Simulation summary

MnAu2 (I4/mmm) was studied in PBE, where its density equals 14.72 g/cm³, its mean distance to the nearest neighbour equals 2.785 Å, its lattice constant a equals 3.400 Å and its mean distance from the Mn site to its 8 nearest neighbours equals 2.785 Å. In experiments on MnAu2 (I4/mmm), the density is 15.33 g/cm³ (body-centred tetragonal, powder, Debye-Scherrer X-ray diffraction) and a = 3.37 Å.

Within r²SCAN, Ta3Nb4WC4 (P3m1) is found to have a density of states within about 0.4 eV of the Fermi level of 0.342 states/eV per atom.

Within LDA, Mo2S2SeTe (P3m1) ((0001) in-plane biaxial strain of +0.5%) (remark: without LO-TO splitting) is found to have a highest zone-center phonon of 437 cm-1.

delta-HAlO2 (Pmn21) (2.5 GPa) was studied in PBE, where its static dielectric constant equals 10.3.

A sheet of InSe was studied in PBEsol, where its electron affinity equals 4.37 eV.

CsAu (Pm-3m) (-2.25% uniaxial strain along [111], other dimensions held) was studied in HSE06, where its calculated smallest direct gap equals 1.148 eV.

Within PBEsol, YbZrWO6 (P4mm) is found to have a volume of 13.5 Å³/atom.

zinc-blende ScN (4.5 GPa) was studied in PBE0, where its calculated smallest direct gap equals 4.383 eV. In the lab, ScN (rock-salt, Fm-3m) at ambient pressure shows a smallest direct gap of 2.1 eV.